Computed values

## CsLi2CuF5 (C2/c)
r²SCAN results
remark: the magnetic order is undecided
largest atomic moment: 0.76 μB
magnetisation: 0.08 T
lead of parallel spins over the best other order: 0.0 meV per magnetic atom

## Ca3Tb7Ga2Si4 (C2)
r²SCAN results
density: 5.94 g/cm³
energy above competing phases: 56 meV/atom
states at Fermi level: 0.16 per eV per atom

## Mn3CoSi (P213)
PBE results
net magnetic moment: 0.00 μB per atom

## Br<sub>4</sub>I<sub>2</sub>Na<sub>3</sub>Sc (C2/c, monoclinic)
r2SCAN+rVV10 results
formation energy: -1.71 eV per atom

## Au<sub>3</sub>In<sub>8</sub>Pb (Pm-3m, cubic)
r²SCAN results
volume: 25.7 Å³ per atom

## B<sub>2</sub>SSe<sub>2</sub> (Cmcm, orthorhombic)
vdW-DF3-opt2 results
computed band gap of a free layer: 1.53 eV

## NiSc<sub>6</sub>Te<sub>2</sub> (P-62m, hexagonal)
PBE results
computed band gap: 0.00 eV
experiment: band gap 0 eV (a metal, no gap)

## InIr<sub>3</sub>NpY (P-3m1, trigonal)
r²SCAN results
volume: 19.1 Å³ per atom

## europium diselenide (EuSe<sub>2</sub>) (I4/mcm, tetragonal)
the Hubbard-I limit (on PBEsol, with multiplets scaled to measurement) results
f ion's valence in the Hubbard-I limit: 2

## strontium yttrium tantalate (Sr<sub>2</sub>YTaO<sub>6</sub>) (I4/m, tetragonal)
HSE06 results
computed band gap: 5.47 eV
experiment: Sr2YTaO6 (P21/c): optical gap 4.7 eV (at room temperature, from the onset of optical absorption)

## Ba2V3F12 (R3)
r²SCAN results
formation energy: -3.55 eV per atom

## H<sub>6</sub>Mg<sub>2</sub>Mn (I4/mmm, tetragonal)
r²SCAN results
density: 2.68 g/cm³
energy above competing phases: 34 meV/atom
cohesive energy: 2.50 eV/atom
states at Fermi level: 0.23 per eV per atom